{"compound": "Y3In3Al2N8", "space_group": "Cm, #8", "method": "LDA", "computed electronic band gap [eV]": 1.40}
{"compound": "copper indium selenide (CuInSe2)", "space_group": "P-4m2, #115", "lab value": "CuInSe2 (chalcopyrite, I-42d): band gap 1.04 eV", "method": "HSEsol", "computed electronic band gap [eV]": 0.61}
{"compound": "C54 titanium disilicide", "system": "(001) surface, 6.4 Å film", "lab value": "bulk TiSi2 (face-centred orthorhombic, Fddd): band gap 0 eV (a metal, no gap)", "method": "RPBE", "computed electronic band gap [eV]": 0.00}
{"compound": "MgLu", "system": "(11-20) film, about 10 Å thick", "method": "PBE", "computed electronic band gap [eV]": 0.00}
{"compound": "Hf2TiSnS8", "space_group": "Cm, #8", "system": "sheet, 1 layer", "method": "PBE+D3(BJ)", "computed electronic band gap [eV]": 0.66}
{"compound": "alpha-gallia", "lab value": "band gap 5.1 eV (α, corundum)", "method": "HSE06@PBE", "computed electronic band gap [eV]": 4.40}
{"compound": "Al2GaP2As", "space_group": "P3m1, #156", "system": "(11-20) surface, 5.9 Å film", "method": "HSE06@PBE", "computed electronic band gap [eV]": 1.13}
{"compound": "wurtzite gallium mononitride", "space_group": "P6_3mc, #186", "system": "(10-10) surface, 11.2 Å film", "lab value": "bulk GaN (wurtzite, P63mc): band gap 3.4 eV (optical)", "method": "HSE06@PBE", "computed electronic band gap [eV]": 2.65}